First-principles data

PET-OMat-S (machine-learned potential) predicts that Co3GeRuSi3 (R3) (remark: without LO-TO splitting) has a top zone-centre optical mode of 402 cm^-1.
RPBE gives In2GaAsSb2 (P3m1) (at 4.5 GPa) (remark: without LO-TO splitting) a top zone-centre optical mode of 218 cm^-1.
MACE-MPA-0 (machine-learned potential) predicts that Co4Fe3Pt (Cmmm) (remark: without LO-TO splitting) has a top zone-centre optical mode of 260 cm^-1.
DFT (PBEsol) gives niobium subcarbide (Nb2C) (P-3m1) (remark: without LO-TO splitting) a top zone-centre optical mode of 633 cm^-1.
DFT (PBEsol) gives MgZn3O4 (Pmm2) (at 10 GPa) (remark: without LO-TO splitting) a top zone-centre optical mode of 611 cm^-1.
PET-OMAD-S (machine-learned potential) predicts that InLiO (P4/mmm) (+3% (110) biaxial strain) (remark: without LO-TO splitting) has a top zone-centre optical mode of 401 cm^-1.
PET-OMAD-S (machine-learned potential) predicts that HfZrN2 (P-6m2) (remark: without LO-TO splitting) has a top zone-centre optical mode of 635 cm^-1.
DFT (PBEsol) gives S8Ti3Zr (P-4m2) (remark: without LO-TO splitting) a top zone-centre optical mode of 383 cm^-1.
SevenNet-0 (machine-learned potential) gives Hf2O8TiV (P2/m) (remark: without LO-TO splitting) a top zone-centre optical mode of 751 cm^-1.
PBE+D3 predicts that AsGa4PSb2 (Pm) (remark: doubtful: the cell isn't fully relaxed; without LO-TO splitting) has a top zone-centre optical mode of 344 cm^-1.
DFT (PBE) predicts that nickel diarsenide (NiAs2) (Fm-3m) (uniaxial [110] strain of +0.5%) (remark: without LO-TO splitting) has a top zone-centre optical mode of 168 cm^-1.
PET-OMAD-S+D3(BJ) (machine-learned potential) gives AlB3N3P (P3m1) (remark: doubtful: it relaxed to a cell whose proportions differ from the given one's by over 8%; without LO-TO splitting) a top zone-centre optical mode of 1056 cm^-1.
Measurements on AlSb (F-43m) find a highest zone-centre phonon of 319 cm⁻¹ (infrared reststrahlen reflectivity). TPSS predicts that wurtzite aluminum antimonide (remark: without LO-TO splitting) has a top zone-centre optical mode of 316 cm^-1.
MACE-MPA-0+D3(BJ) (machine-learned potential) gives CaIn3NaP4 (P-43m) (remark: without LO-TO splitting) a top zone-centre optical mode of 359 cm^-1.
DFT (PBEsol) predicts that GeMg4Sn (P4/mmm) (remark: without LO-TO splitting) has a top zone-centre optical mode of 304 cm^-1.
DFT (PBEsol) gives rock-salt TiN (Fm-3m) (remark: without LO-TO splitting) a top zone-centre optical mode of 537 cm^-1.
PET-OMat-S (machine-learned potential) gives AgBaBi (P6_3/mmc) (remark: without LO-TO splitting) a top zone-centre optical mode of 115 cm^-1.
In experiments on Si (Fd-3m), the highest zone-centre phonon is 521 cm⁻¹ (at room temperature, by Raman spectroscopy). DFT (PBEsol) predicts that silicon-III (remark: without LO-TO splitting) has a top zone-centre optical mode of 457 cm^-1.
SevenNet-0 (machine-learned potential) predicts that Al2HfO6Sr (R32) (remark: without LO-TO splitting) has a top zone-centre optical mode of 788 cm^-1.
r²SCAN+D3(BJ) gives Rh2O3 (R-3c) (+2% biaxial strain in the (0001) plane) (remark: without LO-TO splitting) a top zone-centre optical mode of 616 cm^-1.
MACE-MPA-0 (machine-learned potential) gives CaLaBi2O6 (Fm-3m) (remark: without LO-TO splitting) a top zone-centre optical mode of 671 cm^-1.
MACE-MPA-0 (machine-learned potential) predicts that AlBa2NbO6 (P4/mmm) (remark: without LO-TO splitting) has a top zone-centre optical mode of 631 cm^-1.
Measurements on unstrained PbTiO3 (tetragonal perovskite, P4mm) find a highest zone-centre phonon of 626.8 cm⁻¹ (ceramic, 300 K, unpolarised Raman). DFT (PBEsol) predicts that tetragonal PbTiO3 (P4mm) (-1.6% biaxial strain in the (001) plane) (remark: without LO-TO splitting) has a top zone-centre optical mode of 709 cm^-1.
Experimentally, Si0.5Ge0.5 (diamond-type random alloy, Fd-3m) has a highest zone-centre phonon of 490 cm⁻¹ (film, 300 K, Raman scattering). DFT (PBEsol) gives SiGe (R3m) (+2.4% biaxial strain in the (0001) plane, other dimensions held) (remark: without LO-TO splitting) a top zone-centre optical mode of 431 cm^-1.